Benchmark for PbV2(P2O7)2 (P-1)

Volume
- calculated, r2SCAN+U: 12.45 Å³/atom
- calculated, PBEsol+U: 12.24 Å³/atom
- calculated, PBE+U: 13.07 Å³/atom
- calculated, GGA-PBE: 12.9 Å³/atom
- calculated, SevenNet-l3i5 (machine-learned potential): 13.07 Å³/atom
- lab: 12.33 Å³/atom (diffraction)